Simulation summary

MoSi3C4 [Fmm2] by r2SCAN → total magnetic moment per atom 0.25 Bohr magnetons per atom
A15 chromium metal, substitutional Li atom (LiCr) (14-fold site), 1 in every 32 substituted by PET-OMAD-S (machine-learned potential) → substitution energy 1.96 eV
CoPt2Cu4 [Immm], (100) surface, 4.0 Å film by r2SCAN+rVV10 → electronic DOS in a window of about ±0.2 eV centered on the Fermi energy 0.479 states/eV per atom, near-E<sub>F</sub> spin polarization -34.62 %, highest spin moment of any atom 2.199 Bohr magnetons
F<sub>3</sub>Nb<sub>2</sub>O<sub>2</sub> [C2/c], (001)-oriented surface, 13.4 Å thin film by HSE06 (remark: doubtful: it includes the strain energy of another functional's geometry) → surface energy σ 0.85 J m⁻²
AgBiF<sub>4</sub> [P4/mmm], (101)-oriented surface, 6.5 Å thin film by PBEsol → surface energy σ 0.27 J m⁻²
BiCaI<sub>6</sub>K [P312] by HSE12s → calculated band-gap energy 3.66 eV
chalcopyrite magnesium silicon arsenide, substitutional vanadium impurity at the Mg site, 1 in every 10 substituted by LAK → calculated max. energy gap near E<sub>F</sub> 1.062 eV, calculated energy of the lowest unoccupied state relative to the highest occupied state 0.000 eV; vs measured: undoped MgSiAs2 (I-42d): band gap 1.83 eV
ordered InP<sub>0.75</sub>Sb<sub>0.25</sub> [P1], substitutional Sn impurity at the In site (SnIn) (site 1 of 8), 1 in every 16 substituted by SevenNet-l3i5 (machine-learned potential) → substitution energy 0.42 eV
F<sub>3</sub>MgTl fluoroperovskite, substitutional Cd impurity at the Tl site (CdTl), 1 in every 8 substituted by HSE06 → calculated max. energy gap near E<sub>F</sub> 2.256 eV, calculated energy of the lowest unoccupied state relative to the highest occupied state 1.356 eV, net magnetic moment of the simulation cell (spin only) 1 Bohr magnetons, highest spin moment of any atom 0.523 Bohr magnetons
Co<sub>3</sub>Fe<sub>3</sub>Mn [Fmm2] by r2SCAN (remark: doubtful) → E<sub>f</sub> -0.07 eV/atom
IrCo2Ni2Al5 [P4mm], (110) surface, 4.1 Å film by HSE06 → calculated band-gap energy 0.00 eV
SrPd3P [C2/m], neutral Pd-on-Sr antisite, 30-atom cell by EV93 → electronic DOS in a window of about ±0.4 eV centered on the Fermi energy 0.509 states/eV per atom
Ba<sub>2</sub>Se<sub>3</sub> [Cmc2<sub>1</sub>], neutral missing Se atom (VSe) (site 3 of 3), 30-atom supercell, Se-rich conditions by r2SCAN+D3(BJ)+SOC (remark: doubtful: it includes the strain energy of another functional's geometry) → E<sub>f</sub> 0.55 eV
Cd<sub>2</sub>MgSSe<sub>2</sub> [P3m1], (11-20)-oriented surface, 7.8 Å thin film by HSE06 → calculated band-gap energy 2.41 eV
AgGd<sub>2</sub>Zn [P4/mmm], (110)-oriented surface, 5.1 Å thin film by r2SCAN (remark: doubtful: it includes the strain energy of another functional's geometry) → surface energy σ 1.02 J m⁻²
Co<sub>3</sub>Ir<sub>3</sub>Mo<sub>2</sub> [P-6m2] by PBEsol → electronic DOS in a window of about ±0.4 eV centered on the Fermi energy 0.803 states/eV per atom, near-E<sub>F</sub> spin polarization 3.69 %, highest spin moment of any atom 0.586 Bohr magnetons
ClHgTl [P4/nmm] by WC (remark: doubtful: it includes the strain energy of another functional's geometry) → E<sub>f</sub> -0.58 eV/atom
Br<sub>2</sub>I<sub>4</sub>Sn<sub>3</sub> [P-3m1], neutral interstitial Li (Li<sub>i</sub>), supercell of 36 atoms by DD-r2SCANH (remark: doubtful) → net magnetic moment of the simulation cell (spin only) 0.000 Bohr magnetons, highest spin moment of any atom 0.040 Bohr magnetons
Ru<sub>3</sub>Sc<sub>2</sub>Si<sub>3</sub>Ti [Amm2], (010)-oriented surface, 17.4 Å thin film by rev-vdW-DF2 (remark: doubtful: it includes the strain energy of another functional's geometry) → surface energy σ 2.41 J m⁻²
Zr7As4 [P-1] by rMS-RPBEl → electronic DOS in a window of about ±0.4 eV centered on the Fermi energy 0.673 states/eV per atom
Cu<sub>2</sub>GaZr [P6<sub>3</sub>/mmc] by PET-OMat-S (machine-learned potential) → lowest optical-branch frequency at the BZ center (negative for an imaginary mode) 101.8 cm⁻¹
ZnZr<sub>5</sub> [P4/mmm], (110)-oriented surface, 6.7 Å thin film by HSEsol → electronic DOS in a window of about ±0.2 eV centered on the Fermi energy 1.143 states/eV per atom
As<sub>4</sub>La<sub>2</sub>MgPd<sub>3</sub> [P-4m2], substitutional Ca impurity at the Mg site (CaMg), 1 in every 4 substituted by MACE-MPA-0 (machine-learned potential) → substitution energy -0.35 eV
ordered Cd<sub>0.8</sub>Zn<sub>0.2</sub>S<sub>0.8</sub>Te<sub>0.2</sub> [R3m] by Stillinger-Weber (force field) (remark: without LO-TO splitting) → highest phonon wavenumber at q = 0 (without LO–TO splitting) 436 cm⁻¹